Computed values

NbTa2TiO8 [C2/m], at the lattice parameters of TiV2NbO8; r2SCAN meta-GGA; computed band gap: 0.00 eV
V2O5 [I4/mmm], 12 GPa; DFT (PBE); volume: 14.2 Å³ per atom [expt.: V2O5 (Pmmn) at ambient pressure: volume 12.65 Å³/atom (diffraction)]
MoZrN2 [R-3m]; PET-OMat-S (machine-learned potential); volume: 11.0 Å³ per atom
In2PAs [P3m1]; HSE06 hybrid DFT; computed smallest direct gap: 0.596 eV